Calculated properties

With r2SCAN+rVV10, we obtain for triclinic K₄MgS₃ [No. 2] an average volume per atom of 26.9 Å3/atom.
Calculations on triclinic Mn₁₁Fe₂Co₂₅ [No. 2] with r2SCAN meta-GGA yield an average volume per atom of 11.7 Å3/atom.
Calculations on orthorhombic WMo₂Ni₃Pd₃ [No. 57] with r2SCAN meta-GGA yield an average volume per atom of 13.5 Å3/atom.
Calculations on rhombohedral Mg₂HfO₄ [No. 166] with r2SCAN+rVV10 yield an average volume per atom of 11.0 Å3/atom.
Calculations on tetragonal Ca₃Zn₂Ta₂SiO₁₂ [No. 142] with r2SCAN meta-GGA yield an average volume per atom of 12.2 Å3/atom.
With r2SCAN+rVV10, we obtain for BaSr2CuSbTe2 [P63/mmc] an average volume per atom of 33.4 Å3/atom.
With r2SCANh, we obtain for tetragonal Ca₂₄PdSn₃O₃₀(O₂) [No. 99] an average volume per atom of 14.3 Å3/atom.
With r2SCAN+U, we obtain for triclinic Sm₂MnScO₆ [No. 2] an average volume per atom of 12.2 Å3/atom.
With r2SCAN meta-GGA, we obtain for Zr3Mo2Si3C [P63/mcm] an average volume per atom of 15.3 Å3/atom.
With r2SCAN+rVV10, we obtain for BiInO4 [P2/c] an average volume per atom of 12.9 Å3/atom.
With r2SCAN+rVV10, we obtain for trigonal Cs₂Hf₆P₃Te₆ [No. 162] an average volume per atom of 28.3 Å3/atom.
With r2SCAN meta-GGA, we obtain for tetragonal Si₂₉Te [No. 82] an average volume per atom of 20.5 Å3/atom.
Calculations on Ba4Cu3Te3 [P-3m1] with r2SCAN meta-GGA yield an average volume per atom of 35.5 Å3/atom.
With r2SCAN meta-GGA, we obtain for trigonal Sc₂Pd₃Ga [No. 164] an average volume per atom of 16.6 Å3/atom.
Calculations on triclinic Sr₁₆Ti₆IrNbO₃₂ [No. 2] with r2SCANh yield an average volume per atom of 13.6 Å3/atom.
Calculations on MgHg4SeS4 [I-4] with r2SCAN+rVV10 yield an average volume per atom of 25.5 Å3/atom.
Calculations on TiTe2 [R3m] with r2SCAN+D4 yield an average volume per atom of 28.2 Å3/atom. When TiTe2 (P-3m1) is measured, the volume is 26.76 Å³/atom (diffraction).
With r2SCAN meta-GGA, we obtain for cubic Cu₃In [No. 221] an average volume per atom of 13.8 Å3/atom.
With HSE06+D3, we obtain for rhombohedral LuYTe₃ [No. 160] an average volume per atom of 31.6 Å3/atom.
Calculations on orthorhombic Sr₄GeTe₂ [No. 55] with r2SCAN+rVV10 yield an average volume per atom of 38.1 Å3/atom.
With PBE0, we obtain for cubic YOF [No. 216] an average volume per atom of 12.9 Å3/atom. In experiments on YOF (R-3m), the volume is 13.10 Å³/atom (diffraction).
With r2SCAN meta-GGA, we obtain for monoclinic BTe [No. 12] an average volume per atom of 22.4 Å3/atom.
With r2SCAN meta-GGA, we obtain for CaTm2Ru2 [I4/mmm] an average volume per atom of 21.6 Å3/atom.
With r2SCAN+D4, we obtain for triclinic Te₃SO₁₂ [No. 2] an average volume per atom of 12.1 Å3/atom.
Calculations on orthorhombic HfZn₁₆ [No. 63] with r2SCAN meta-GGA yield an average volume per atom of 14.8 Å3/atom.
With r2SCAN meta-GGA, we obtain for rhombohedral MgScTi₂CN₃ [No. 160] an average volume per atom of 10.3 Å3/atom.
With r2SCAN meta-GGA, we obtain for trigonal CsSc₄SnO₂Te₂ [No. 164] an average volume per atom of 21.0 Å3/atom.
Calculations on BaSiN2 [R3] with r2SCAN meta-GGA yield an average volume per atom of 16.1 Å3/atom. Measurements on BaSiN2 (Cmce) find a volume of 15.09 Å³/atom (150 K, diffraction).
With r2SCAN meta-GGA, we obtain for cubic Ni₆ZnAl [No. 225] an average volume per atom of 11.0 Å3/atom.
With r2SCAN meta-GGA, we obtain for monoclinic Ba₂Y₂(CN₂)₅ [No. 12] an average volume per atom of 15.4 Å3/atom.
Calculations on orthorhombic Co₁₂Zn₃InN₃ [No. 38] with r2SCAN meta-GGA yield an average volume per atom of 10.8 Å3/atom.
Calculations on monoclinic Sn₈Ge₂₃TcTe₃₂ [No. 8] with r2SCAN+rVV10 yield an average volume per atom of 28.6 Å3/atom.